Calculations on a Zr2Co2Sn(100) slab in Cmmm, No. 65 (7.8 Å thick film) with DFT (PBEsol) yield a D(E) averaged from about 0.2 eV below to about 0.2 eV above EF of 0.782 states/eV per atom. With optPBE-vdW, we obtain for the (110) surface of Pt2NiAg in P4/mmm (5.8 Å film) a D(E) averaged from about 0.2 eV below to about 0.2 eV above EF of 1.450 states/eV per atom, a spin polarization near the Fermi level of -48.74 % and a largest atomic spin magnetic moment of 0.769 Bohr magnetons. Calculations on FePd3Cu in Cmcm with HSE06 hybrid DFT yield a D(E) averaged from about 0.2 eV below to about 0.2 eV above EF of 0.303 states/eV per atom, a spin polarization near the Fermi level of -31.22 % and a largest atomic spin magnetic moment of 3.762 Bohr magnetons. Calculations on RbAgInCl6 in C2, No. 5 with MS0 yield a D(E) averaged from about 0.2 eV below to about 0.2 eV above EF of 0.607 states/eV per atom. Calculations on a MgHfAs2(11-20) slab in R-3m, No. 166 (11.4 Å thick film) with DFT (PBEsol) yield a D(E) averaged from about 0.2 eV below to about 0.2 eV above EF of 0.148 states/eV per atom. Calculations on HoAu2 in I4/mmm, No. 139 with DFT (PBEsol) (remark: doubtful) yield a D(E) averaged from about 0.2 eV below to about 0.2 eV above EF of 1.454 states/eV per atom, a ⟨vF⟩ of 1.900 10⁵ m/s and a spin polarization near the Fermi level of -78.17 %. With DFT (PBEsol), we obtain for a BaAu3Si(100) slab in I4mm, No. 107 (7.0 Å thick film) a D(E) averaged from about 0.2 eV below to about 0.2 eV above EF of 0.403 states/eV per atom. Calculations on an Ir3Pt(11-20) slab in R-3m, No. 166 (4.1 Å thick film) with DFT-LDA yield a D(E) averaged from about 0.2 eV below to about 0.2 eV above EF of 2.102 states/eV per atom. With r2SCAN meta-GGA, we obtain for ErTiSi in P4/nmm, No. 129 a D(E) averaged from about 0.2 eV below to about 0.2 eV above EF of 2.041 states/eV per atom, a spin polarization near the Fermi level of -79.76 % and a largest atomic spin magnetic moment of 2.675 Bohr magnetons. Measurements on it find an ordered moment of 8.4 μB (for Er, 2 K, neutron powder diffraction). Calculations on a MoReS2Te2(110) slab in Imm2, No. 44 (15.0 Å thick film) with DFT-LDA yield a D(E) averaged from about 0.2 eV below to about 0.2 eV above EF of 0.343 states/eV per atom. Calculations on a (10-11) surface slab of Ta2W3Mo2 (ca. 11 Å thick, in the ordered crystal's own setting) with vdW-DF3-opt1 yield a D(E) averaged from about 0.2 eV below to about 0.2 eV above EF of 0.728 states/eV per atom. Calculations on the (001) surface of CrAg8 in I4/mmm (8.1 Å film) with DFT (PBEsol) (remark: doubtful) yield a D(E) averaged from about 0.2 eV below to about 0.2 eV above EF of 0.362 states/eV per atom and a spin polarization near the Fermi level of 6.95 %. With SCAN+rVV10, we obtain for an Y2Pd2Al(101) slab in P4/mbm, No. 127 (11.7 Å thick film) a D(E) averaged from about 0.2 eV below to about 0.2 eV above EF of 0.625 states/eV per atom. With MS-PBEl, we obtain for Rh5Cu in P4/mmm a D(E) averaged from about 0.2 eV below to about 0.2 eV above EF of 1.247 states/eV per atom. With r2SCAN meta-GGA, we obtain for a Hf3O(11-20) slab in P6322, No. 182 (8.3 Å thick film) a D(E) averaged from about 0.2 eV below to about 0.2 eV above EF of 0.877 states/eV per atom. With r2SCAN+D3(BJ)-ATM, we obtain for a Zr5CN4(010) slab in Immm, No. 71 (9.1 Å thick film) a D(E) averaged from about 0.2 eV below to about 0.2 eV above EF of 0.304 states/eV per atom. With DFT (PBEsol), we obtain for a Ba2Au3(11-20) slab in R-3m, No. 166 (11.9 Å thick film) a D(E) averaged from about 0.2 eV below to about 0.2 eV above EF of 0.471 states/eV per atom. Calculations on an Y4ScSe4(110) slab in I4/m, No. 87 (6.2 Å thick film) with HSE06 hybrid DFT yield a D(E) averaged from about 0.2 eV below to about 0.2 eV above EF of 0.470 states/eV per atom. Calculations on a Sc2Zr2N3(001) slab in C2/m, No. 12 (10.9 Å thick film) with r2SCAN+SOC yield a D(E) averaged from about 0.2 eV below to about 0.2 eV above EF of 0.528 states/eV per atom. Calculations on FeSi-type PtAl with r2SCAN+rVV10 yield a D(E) averaged from about 0.2 eV below to about 0.2 eV above EF of 0.196 states/eV per atom. Calculations on a Pt2Zn4AlSi(11-20) slab in P-6m2, No. 187 (6.3 Å thick film) with DFT (PBEsol) yield a D(E) averaged from about 0.2 eV below to about 0.2 eV above EF of 0.339 states/eV per atom. Calculations on a Sr5Ca2(110) slab in C2/m, No. 12 (10.6 Å thick film) with HSE06 hybrid DFT yield a D(E) averaged from about 0.2 eV below to about 0.2 eV above EF of 1.117 states/eV per atom. With r2SCAN+D3(BJ), we obtain for a 2D slab of PdSeS in P3m1, No. 156 (number of layers: 5) a D(E) averaged from about 0.2 eV below to about 0.2 eV above EF of 0.320 states/eV per atom. Calculations on a Zr2InAl(110) slab in P4/mmm, No. 123 (8.6 Å thick film) with DFT (PBEsol) yield a D(E) averaged from about 0.2 eV below to about 0.2 eV above EF of 0.874 states/eV per atom. With OFR2, we obtain for MoCoNi2 in Cmcm, No. 63 a D(E) averaged from about 0.2 eV below to about 0.2 eV above EF of 0.875 states/eV per atom. Calculations on a Sc3O(11-20) slab in P6322, No. 182 (11.1 Å thick film) with DFT (PBEsol) yield a D(E) averaged from about 0.2 eV below to about 0.2 eV above EF of 1.291 states/eV per atom. Calculations on perovskite RbCuF3 in I4/mcm, No. 140 with r2SCAN meta-GGA yield a D(E) averaged from about 0.2 eV below to about 0.2 eV above EF of 0.259 states/eV per atom. With DFT (PBEsol), we obtain for a Mo2RhNi(110) slab in Pmmm, No. 47 (6.6 Å thick film) a D(E) averaged from about 0.2 eV below to about 0.2 eV above EF of 1.162 states/eV per atom. Calculations on the (11-20) surface of VW2CN2 in P-6m2 (4.3 Å film) with r2SCAN meta-GGA yield a D(E) averaged from about 0.2 eV below to about 0.2 eV above EF of 0.770 states/eV per atom. Calculations on a MnPt3Sb8(0001) slab in R-3, No. 148 (3.7 Å thick film) with DFT (PBEsol) (remark: not the ground state; doubtful) yield a D(E) averaged from about 0.2 eV below to about 0.2 eV above EF of 0.435 states/eV per atom. With DFT-LDA, we obtain for a (110) surface slab of PdNi4 (t_film ≈ 8 Å, surface ∥ parent {210}_cubic, outermost Ni → Fe) a D(E) averaged from about 0.2 eV below to about 0.2 eV above EF of 1.052 states/eV per atom, a spin polarization near the Fermi level of -61.84 % and a largest atomic spin magnetic moment of 3.189 Bohr magnetons. Calculations on a (11-20) surface slab of CuO2Br (about 9 Å thick, orientation given in the ordered crystal's axes, with cobalt in place of the outermost copper) with r2SCAN meta-GGA yield a D(E) averaged from about 0.2 eV below to about 0.2 eV above EF of 0.446 states/eV per atom, a spin polarization near the Fermi level of -15.33 % and a largest atomic spin magnetic moment of 2.070 Bohr magnetons.